{"compound": "Rb3HCl2", "space_group": "No. 164", "method": "r²SCAN+rVV10", "4p-projected electron count per Rb site in the occupied bands": 6.0, "mean energy of the filled rubidium 4p states measured from the valence band edge [eV]": -10.19, "1s-projected electron count per H site in the occupied bands": 1.6, "mean energy of the filled hydrogen 1s states measured from the valence band edge [eV]": -0.14, "3p-projected electron count per Cl site in the occupied bands": 5.8, "mean energy of the filled chlorine 3p states measured from the valence band edge [eV]": -2.36}
{"compound": "Fe2AlSi", "space_group": "No. 225", "method": "r²SCAN", "saturation magnetic polarisation J_s [T]": 0.097, "spin polarization at E_F [%]": -54}
{"compound": "Cs2Ca2Be3F12", "space_group": "No. 198", "method": "r²SCAN", "shear modulus G [GPa]": 19.0, "tensile modulus [GPa]": 47.0, "Poisson coefficient": 0.23, "D_calc [g/cm³]": 3.31, "hydrostatic bulk modulus [GPa]": 29.5, "Ranganathan–Ostoja-Starzewski anisotropy index": 0.03}
{"compound": "CeIr2P2", "space_group": "No. 129", "method": "r²SCAN", "largest sphere-integrated spin magnetic moment [μB]": 0.69}
{"compound": "Ni7Ge4", "space_group": "Imm2", "method": "r²SCAN", "mean Bader effective charge Q_B of Ni [e]": -0.10, "mean Bader effective charge Q_B of Ge [e]": 0.17}
{"compound": "RbAg2SbS4", "space_group": "No. 121", "method": "r²SCAN+rVV10", "energy offset between the first and second valence bands [eV]": 1.06}
{"compound": "ZrZn2Ga3", "space_group": "No. 65", "method": "r²SCAN", "calculated band-gap energy [eV]": 0.00}
{"compound": "lithium peroxide", "space_group": "No. 189", "experiment": "Li2O2 (P63/mmc): optical gap = 3.0 eV (powder, 295 K, UV/Vis diffuse reflectance)", "method": "HSE06", "calculated band-gap energy [eV]": 4.23}
{"compound": "Ce6Mg23Si", "space_group": "No. 225", "method": "r²SCAN", "bulk modulus [GPa]": 39}
{"compound": "Rb2FeIF6", "space_group": "I4/mmm", "method": "r²SCAN+U", "density-of-states mass of conduction electrons [mₑ]": 7.0, "conduction-band effective DOS at room temperature [cm⁻³]": 4.7e+20, "energy separation to the next conduction band of the same spin [eV]": 0.27, "hole effective mass [mₑ]": 7.1, "density-of-states mass m_d* for holes [mₑ]": 11, "effective density of states for holes at room temperature [cm⁻³]": 9.8e+20}
{"compound": "aluminum sulfide", "space_group": "No. 167", "experiment": "Al2S3 (wurtzite): band gap = 4.1 eV (298 K)", "method": "r²SCAN with spin–orbit coupling", "SOC-corrected r2SCAN band gap [eV]": 2.88}
{"compound": "Gd5O4(SeO3)2Br3", "space_group": "No. 12", "method": "r²SCAN", "V_zz(Se) [×10²¹ V/m²]": -35.9, "η of the EFG at Se": 0.11}
{"compound": "ZrInAl2", "space_group": "No. 123", "method": "r²SCAN", "mean Bader basin volume V_Bader of Zr [Å³]": 16.8, "mean Bader basin volume V_Bader of In [Å³]": 23.5, "mean Bader basin volume V_Bader of Al [Å³]": 17.4}
{"compound": "BiMgPuO6", "space_group": "P-31c", "method": "r²SCAN", "modulus of the Pu atomic spin moment with SO coupling [μB]": 1.09}
{"compound": "orthorhombic germanium disulfide", "space_group": "No. 43", "method": "r²SCAN+rVV10", "C44 [GPa]": 7.7, "C55 [GPa]": 20.4, "C66 [GPa]": 17.8}
{"compound": "V32N3", "space_group": "P2/m", "method": "r²SCAN", "DOS(E_F) [per eV per atom]": 1.09}